Computed values

[WC] AuBSe₂ (I4̄2d, no. 122): calculated energy gap = 0.72 eV
[TPSSh] Zn₂SeTe (P3m1, no. 156): calculated energy gap = 1.40 eV; vs experimental value: ZnSe0.5Te0.5 (alloy, F-43m): band gap 2.12 eV
[HSE06 hybrid DFT] Sb3GaAlN5 (R3m): calculated energy gap = 0.00 eV
[HSE06 hybrid DFT] KAgC₂ (P4₂/mmc, no. 131): calculated energy gap = 3.62 eV
[HSE06 hybrid DFT] BaSiN₂ (I4̄2d, no. 122), (110) biaxial strain, ε = +1.6%: calculated energy gap = 3.27 eV; vs experimental value: unstrained BaSiN2 (Cmce): band gap 4.1 eV (powder, diffuse reflectance)
[r2SCAN meta-GGA] fluorite-type PtSn2 (Fm-3m), +2.4% biaxial strain in the (110) plane: calculated energy gap = 0.00 eV
[HSE06 hybrid DFT] PbZn₂CdSe₂Te₂ (Cm, no. 8): calculated energy gap = 1.58 eV
[HSE06 hybrid DFT] NbTi (Cmmm, no. 65), at the lattice parameters of NbAl: calculated energy gap = 0.00 eV
[HSE06 hybrid DFT] Na2ZnGeTe4 (I-4): calculated energy gap = 1.91 eV
[HSE03+SOC] Ta₄CoSi (I422, no. 97), uniaxial strain ∥ [110]: +1.6%, transverse dimensions constant: calculated energy gap = 0.00 eV
[HSE06 hybrid DFT] Mo₂AuC (R3̄m, no. 166): calculated energy gap = 0.00 eV
[OFR2] CoI₃ (R3̄, no. 148), P = 4.5 GPa: calculated energy gap = 0.53 eV
[DFT-LDA] Hg₂Zn₂S₃Se (R3m, no. 160): calculated energy gap = 0.25 eV
[DFT (PBEsol)] Al8PAs5Sb2 (R3m): calculated energy gap = 0.39 eV
[DFT-LDA] CO2 (P42/mnm), at 2 GPa: calculated energy gap = 6.78 eV
[DFT-LDA] LiGeP (R3m, no. 160): calculated energy gap = 0.21 eV